{"formula": "ordered Cs₂S₀.₅Se₀.₅", "sg": "R3̄m, #166", "xc": "r²SCAN", "lattice parameter along the a axis [Å]": 5.874, "c [Å]": 28.80, "calculated density [g/cm3]": 3.720, "mean nearest-neighbour distance [Å]": 3.561, "average nearest-neighbor distance around Se (CN = 8) [Å]": 3.632}
{"formula": "Y₅N", "sg": "R3̄m, #166", "xc": "r²SCAN", "lattice parameter along the a axis [Å]": 3.538, "c [Å]": 44.75}
{"formula": "MgCdZnTe3", "sg": "Cm", "xc": "HSE", "lattice parameter along the a axis [Å]": 14.99, "b-axis lattice constant [Å]": 4.511, "c [Å]": 6.402, "calculated density [g/cm3]": 4.963, "mean nearest-neighbour distance [Å]": 2.717, "β (conventional cell) [degrees]": 115.3}
{"formula": "demicheleite-(Cl) (bismuth sulfide chloride)", "xc": "r2SCAN+D3(BJ)", "lattice parameter along the a axis [Å]": 7.808, "b-axis lattice constant [Å]": 3.989, "c [Å]": 9.921, "calculated density [g/cm3]": 5.944, "mean nearest-neighbour distance [Å]": 2.712, "average nearest-neighbor distance around S (CN = 3) [Å]": 2.679, "expt.": "a = 7.75, b = 3.994, c = 9.976 Å (powder X-ray diffraction, on the paper's own axes), density 6.04 g/cm³ (298 K, X-ray)"}
{"formula": "Ga₄AlAs₂Sb₃", "sg": "Cm, #8", "xc": "r²SCAN", "lattice parameter along the a axis [Å]": 7.292, "b-axis lattice constant [Å]": 21.03, "c [Å]": 4.217}
{"formula": "B20 PdAl", "case": "germanium-for-palladium substitution, 1/16 substitution", "xc": "r²SCAN", "lattice parameter along the a axis [Å]": 4.883, "mean distance between the dopant and its 13 nearest neighbours [Å]": 2.841, "relative change in mean atomic volume [%]": 1.131}
{"formula": "VPd2Ag", "sg": "P4/mmm", "xc": "r²SCAN", "lattice parameter along the a axis [Å]": 2.770, "c [Å]": 7.810}
{"formula": "RbFeS₂O₈", "sg": "P3̄, #147", "case": "fluorine-for-oxygen substitution (4-fold site), 1/24 substitution", "xc": "r²SCAN", "remark": "not the ground state", "lattice parameter along the a axis [Å]": 4.935, "c [Å]": 8.176, "mean dopant–nearest-neighbour distance [Å]": 1.603, "relative change in mean atomic volume [%]": 0.845}
{"formula": "germanium(IV) selenide (GeSe₂)", "sg": "Fdd2, #43", "xc": "r²SCAN", "lattice parameter along the a axis [Å]": 12.43, "b-axis lattice constant [Å]": 23.88, "c [Å]": 7.402}
{"formula": "SrS2", "sg": "C2/c", "case": "N substituting for S, 1 in 16", "xc": "r²SCAN", "lattice parameter along the a axis [Å]": 8.989, "b-axis lattice constant [Å]": 4.546, "c [Å]": 8.377, "mean dopant–nearest-neighbour distance [Å]": 1.667, "relative change in mean atomic volume [%]": -1.917}
{"formula": "beta-indium(II) selenide", "sg": "P6₃/mmc, #194", "case": "titanium-for-selenium substitution, 1/16 substitution", "xc": "r2SCAN+rVV10", "lattice parameter along the a axis [Å]": 4.022, "c [Å]": 16.30, "mean distance between the dopant and its 3 nearest neighbours [Å]": 2.747, "relative change in mean atomic volume [%]": -3.901}
{"formula": "Pb₂AlNbO₆", "sg": "Fm3̄m, #225", "xc": "HSE", "lattice parameter along the a axis [Å]": 7.829}
{"formula": "YCu₄Ga₈", "sg": "C2/m, #12", "case": "palladium-for-copper substitution, 1/8 substitution", "xc": "r²SCAN", "lattice parameter along the a axis [Å]": 10.21, "b-axis lattice constant [Å]": 8.700, "c [Å]": 5.242, "mean distance between the dopant and its 10 nearest neighbours [Å]": 2.655, "relative change in mean atomic volume [%]": 0.754}
{"formula": "Sc₂PtSn", "case": "(110) film, film thickness ~9 Å, plane indexed on the ordered lattice", "xc": "GGA-PBEsol", "lattice parameter along the a axis [Å]": 4.608, "b-axis lattice constant [Å]": 7.445, "mean nearest-neighbour distance [Å]": 2.811, "thickness between the outermost atoms [Å]": 7.244}
{"formula": "Y2Mo2O7", "sg": "Fd-3m", "case": "Cr substituting for Mo, 1 in 8", "xc": "r²SCAN", "lattice parameter along the a axis [Å]": 10.23, "mean distance between the dopant and its 6 nearest neighbours [Å]": 2.000, "relative change in mean atomic volume [%]": -0.993}
{"formula": "BaEu2NiO5", "sg": "Immm", "xc": "GGA-PBEsol", "lattice parameter along the a axis [Å]": 3.774, "b-axis lattice constant [Å]": 5.774, "c [Å]": 11.25, "expt.": "a = 3.802, b = 5.854, c = 11.512 Å (diffraction, on the paper's own axes)"}
{"formula": "Cd₃Zn₃S₄Se₂", "sg": "P4̄m2, #115", "xc": "r²SCAN", "lattice parameter along the a axis [Å]": 4.020, "c [Å]": 17.36}
{"formula": "SrPd3Si", "sg": "P4/nmm", "xc": "r²SCAN", "lattice parameter along the a axis [Å]": 5.992, "c [Å]": 5.272}
{"formula": "Y₄OsBr₄", "sg": "C2/c, #15", "xc": "r²SCAN", "lattice parameter along the a axis [Å]": 12.65, "b-axis lattice constant [Å]": 12.49, "c [Å]": 6.596}
{"formula": "Ba₃Zn₄Ge₂", "sg": "C2/m, #12", "xc": "r²SCAN", "lattice parameter along the a axis [Å]": 12.48, "b-axis lattice constant [Å]": 4.413, "c [Å]": 9.169, "calculated density [g/cm3]": 5.423, "mean nearest-neighbour distance [Å]": 2.860, "β (conventional cell) [degrees]": 96.83}
{"formula": "FeNiB2", "sg": "P21/m", "xc": "GGA-PBEsol", "lattice parameter along the a axis [Å]": 3.928, "b-axis lattice constant [Å]": 3.015, "c [Å]": 5.229, "calculated density [g/cm3]": 7.304, "mean nearest-neighbour distance [Å]": 1.948, "β (conventional cell) [degrees]": 91.46}
{"formula": "ordered Sn₀.₂₅Si₀.₂₅Ge₀.₅", "sg": "P1, #1", "xc": "r²SCAN", "lattice parameter along the a axis [Å]": 4.116, "b-axis lattice constant [Å]": 7.153, "c [Å]": 13.65}
{"formula": "TiMoCoAl", "sg": "F-43m", "xc": "GGA-PBEsol", "lattice parameter along the a axis [Å]": 6.069}
{"formula": "LiBeSb", "sg": "Cmc2₁, #36", "case": "magnesium-for-lithium substitution, 1/8 substitution", "xc": "r²SCAN", "lattice parameter along the a axis [Å]": 4.190, "b-axis lattice constant [Å]": 7.325, "c [Å]": 6.754, "mean distance between the dopant and its 14 nearest neighbours [Å]": 3.051, "relative change in mean atomic volume [%]": 2.060}
{"formula": "HfTaS₂Se₂", "sg": "P3m1, #156", "xc": "r2SCAN+D3(BJ)", "lattice parameter along the a axis [Å]": 3.560, "c [Å]": 12.12}
{"formula": "Ca₃Au₈Sn₃", "sg": "P1̄, #2", "xc": "r²SCAN", "lattice parameter along the a axis [Å]": 4.634, "b-axis lattice constant [Å]": 8.708, "c [Å]": 8.794}
{"formula": "C15 YbCo₂", "case": "titanium-for-ytterbium substitution, 25% Ti substitution", "xc": "GGA-PBEsol", "remark": "doubtful", "lattice parameter along the a axis [Å]": 6.778, "mean distance between the dopant and its 16 nearest neighbours [Å]": 2.802}
{"formula": "TiVC", "sg": "I-4m2", "xc": "r²SCAN", "lattice parameter along the a axis [Å]": 4.126, "c [Å]": 8.613}
{"formula": "Zr₃TaS₈", "sg": "R3̄m, #166", "xc": "r2SCAN+D3(BJ)", "lattice parameter along the a axis [Å]": 7.180, "c [Å]": 17.88}
{"formula": "In2Al3PAs4", "sg": "Imm2", "xc": "r²SCAN", "lattice parameter along the a axis [Å]": 4.095, "b-axis lattice constant [Å]": 4.106, "c [Å]": 29.04}
{"formula": "Ca₂Rh", "sg": "I4/mcm, #140", "xc": "r²SCAN", "lattice parameter along the a axis [Å]": 7.010, "c [Å]": 6.269}
{"formula": "KBiSe₂", "sg": "R3m, #160", "xc": "r²SCAN", "lattice parameter along the a axis [Å]": 4.259, "c [Å]": 23.54}